Simulation summary

KLaGeS4 (P2_1), point defect S_i^{×}, supercell size: 28 atoms, reference: pure elements by DFT-PBEsol => formation energy 0.59 eV
Hf5S8Se2 (C2/m), freestanding sheet, 1-layer-thick film by r2SCAN+rVV10 => cleavage energy 0.29 J/m²
CaWO4 (calcium tungsten oxide) (P2/c), (010)-oriented surface, t_film = 5.8 Å by revTPSS => electron affinity 2.91 eV
RuWO5(100) surface (Pmma), t_film = 9.6 Å by HSE03 (remark: doubtful: the k-mesh, or the interpolation on it, may be too coarse) => work function 4.54 eV
La4Y4Sc (I4/mmm) by DFT (r2SCAN) => lattice constant a 10.88 Å, lattice constant c 5.185 Å, density 5.171 g/cm³, mean distance to the nearest neighbour 3.572 Å, shortest distance between two atoms 3.519 Å
Mg6S4TeSe (P1) by mBJ => mean electron effective mass 0.32 electron masses
Sr2Sn3O8 (C2/m) by DFT (LDA) => mean electron effective mass 0.34 electron masses
PtZnIn(110) surface (F-43m), t_film = 8.7 Å by TM (remark: doubtful: it includes the strain energy of another functional's geometry) => surface energy 1.16 J/m²
Co3Ni4Al7 (P4mm) by BLYP (remark: doubtful: it includes the strain energy of another functional's geometry) => formation energy -0.58 eV per atom
CrSiTe3 (chromium silicon tritelluride) (R-3) by SCAN => largest spin moment on one atom 3.297 μB [measured: ordered moment = 2.8 μB (rhombohedral van der Waals layered, single crystal, for Cr, 2 K, isothermal magnetization)]
Sc4SbAs3O12 (R3m) by DFT (LDA) (remark: doubtful: it includes the strain energy of another functional's geometry) => energy of mixing from ScAsO3 and ScSbO3 in the R3m structure 2.230 meV/atom
Cu5Sb (C2/m) by DFT (r2SCAN) => density of states within about 0.2 eV of the Fermi level 0.245 states/eV per atom
Ti4Ir3, film, in (10-10) orientation,, about 13 Å thick, with hafnium in place of the outermost titanium by hybrid DFT (HSE06) => theoretical band gap 0.00 eV
Ag8In(001) surface (I4/mmm), t_film = 6.2 Å by DFT-PBEsol (remark: doubtful) => density of states within about 0.2 eV of the Fermi level 0.281 states/eV per atom
GeBi2Te4 (R-3m), point defect Pd_Ge, 1 out of 4 by hybrid DFT (HSE06) (remark: doubtful) => theoretical widest gap near the Fermi level 0.398 eV [measured: undoped GeBi2Te4 (R-3m): band gap = 0.18 eV]
Rb2CuVS4 (Fddd) by DFT (r2SCAN) => volume 26.9 Å³ per atom [measured: volume = 26.55 Å³/atom (293 K, diffraction)]
Sr3GeN3 (R-3), point defect V_Sr^{×}, 28-atom supercell by DFT (r2SCAN) => mean outward shift of the defect site's first shell of neighbours 0.217 Å, largest shift of a host atom 0.629 Å
Hf2SnGeO8 (I-4m2) by DFT (LDA) (remark: doubtful) => hole mass (harmonic mean over directions) 1.550 m_e
YNi4GaAl2 (R-3m) by DFT (r2SCAN) => lattice constant a 4.023 Å, lattice constant c 24.51 Å, density 6.488 g/cm³, mean distance to the nearest neighbour 2.441 Å, shortest distance between two atoms 2.309 Å
ZrTi3Fe4 (P4/mmm) by vdW-DF-cx (remark: doubtful) => density of states within about 0.4 eV of the Fermi level 0.598 states/eV per atom
Ru2Co2PtAl5 (P4mm), neutral Al vacancy (site 1 of 5), 40-atom cell by BEEF-vdW (remark: doubtful) => net spin moment of the cell 0.001 μB
ScHfN2(11-20) surface (R-3m), t_film = 4.8 Å by r2SCAN+SOC => work function 2.88 eV
SrCu2In5(010) surface (C2/m), t_film = 7.8 Å by DFT (r2SCAN) => density of states within about 0.2 eV of the Fermi level 0.466 states/eV per atom
ReCr2O6(100) surface (P4_2/mnm), t_film = 4.5 Å by PBEsol+U (remark: doubtful: it includes the strain energy of another functional's geometry) => surface energy 1.70 J/m²
Sc2BiO2(101) surface (I4/mmm), t_film = 10.5 Å by WC => work function 2.45 eV
Rb2HgGeSe4(100) surface (I-4), t_film = 7.7 Å by DFT (LDA) (remark: doubtful: it includes the strain energy of another functional's geometry) => surface energy 0.23 J/m²
V5B2Ge (Fmmm), point defect Ga_Ge, 1 out of 4 by GAM => density of states within about 0.4 eV of the Fermi level 0.500 states/eV per atom
BaCu2Sb2Se6 (P-1) by DFT (r2SCAN) => mean electron effective mass 0.41 electron masses
AgZn3GaS5 (P1), In substituting for Zn (site 4 of 6), 1 in 12 by GAM (remark: doubtful: the moment doesn't fit the electron count, so bands are partly filled on this k-mesh) => net spin moment of the cell 0.887 μB, largest spin moment on one atom 0.283 μB
SbGaSe2Te (Pm), freestanding sheet, 1-layer-thick film by rev-vdW-DF2 (remark: doubtful) => electron affinity 5.06 eV
ScHf3Ir12 (P4/mmm), point defect He_i^{×}, 32-atom supercell by rev-vdW-DF2 => density of states within about 0.4 eV of the Fermi level 0.746 states/eV per atom
Hf4Ir3RhAs4 (P-43m) by hybrid DFT (HSE06) => theoretical band gap 0.52 eV